Simulation summary

Formula & Symmetry & Case & Functional & Remark & Result & measured \\
\hline
trigonal Zn4S2SeTe & P3m1 & P3m1 order with 10% unlike pairs & PBEsol & doubtful: it includes the strain energy of another functional's geometry & formation energy per atom -0.6 eV atom⁻¹ & - \\
tetragonal CuCa2GaSe4 & I-42m & - & PBEsol+D3(BJ) & - & electron effective mass 0.18 m_e & - \\
4H-Ge & P63/mmc & +1.2% biaxial strain in the (0001) plane & PBE & - & theoretical energy gap 0.0 eV & - \\
TiTaN2 & R-3m & - & PBE & - & elastic Debye temperature θ_D 601.8 K & - \\
cubic Cs3Sb & Fm-3m & -2% uniaxial strain along [110] & r2SCAN & - & cell volume per atom 49 Å^3/atom & - \\
monoclinic ordered Zr0.5Ti0.5H2 & C2/m & -3% biaxial strain in the (001) plane & RPBE & - & N(E_F) 0.307 states/eV per atom & - \\
hexagonal CdTe & - & - & PBE+D3(BJ) & - & minimum optical phonon frequency ω_min at the Γ point (imaginary modes negative) 24.26 1/cm & - \\
orthorhombic AgCu4NiSn2 & Amm2 & - & PBEsol & - & first-shell Ni bond distance (max.) 2.864 Å & - \\
trigonal ordered HfS0.5Se1.5 & P3m1 & +2% biaxial strain in the (0001) plane, other dimensions held & LDA & - & theoretical lowest direct bandgap 1.165 eV & unstrained HfS0.5Se1.5 (alloy, P-3m1): band gap 1.35 eV (300 K, optical absorption edge) \\
cubic LaScAl2O6 & Fm-3m & - & RPBE & - & electron effective mass 0.82 m_e & - \\
orthorhombic BAlNSb & Pmc21 & - & r2SCAN+D3(BJ) & - & theoretical energy gap 0.0 eV & - \\
tetragonal CrRe2O9 & P4/mmm & - & PBE & - & formation energy per atom -1.6 eV atom⁻¹ & - \\
orthorhombic AuNiF4 & Cmmm & - & PBE+U & - & total magnetic moment per atom 0.2 μ_B/atom & - \\
γ-AgI & - & -1.5% biaxial strain in the (001) plane & PBE & - & static dielectric constant 7 & unstrained AgI (zinc blende, F-43m): static permittivity 7 \\
orthorhombic W3C & Pnma & - & r2SCAN & - & length of lattice vector a 5.552 Å; length of lattice vector b 7.553 Å; cell length c 4.979 Å; density 17.93 g/cm^3; mean nearest-neighbour (NN) spacing 2.176 Å; shortest W nearest-neighbour distance 2.164 Å & - \\
YSc2AlN4 & Cccm & - & PBE & - & theoretical energy gap 0.4 eV & - \\